{"formula": "Sr2InTaO6", "sg": "C2/m", "case": "point defect S_O (3-fold site), substitution level 1/24", "xc": "GW (G0W0@r²SCAN)", "calculated largest E_g near the Fermi energy [eV]": 5.302, "calculated occupied-unoccupied gap [eV]": 5.302, "measured": "undoped Sr2InTaO6 (P21/c): band gap = 3.84 eV (powder, diffuse reflectance)"}
{"formula": "ScTiGe4", "case": "(010)-oriented film, approximately 9 Å thick, indexed in the unit cell of the ordered structure", "xc": "r²SCAN", "calculated E_gap [eV]": 0.00}
{"formula": "MoPAs", "sg": "C2/m", "case": "(110) surface, 8.9 Å film", "xc": "HSE12", "remark": "doubtful: it includes the strain energy of another functional's geometry", "surface energy [J/m²]": 1.53}
{"formula": "scrutinyite (PbO2)", "case": "point defect C_O, substitution level 1/16", "xc": "r²SCAN", "calculated largest E_g near the Fermi energy [eV]": 0.528, "calculated occupied-unoccupied gap [eV]": 0.528, "measured": "undoped PbO2 (β, P42/mnm): optical gap = 1.7 eV"}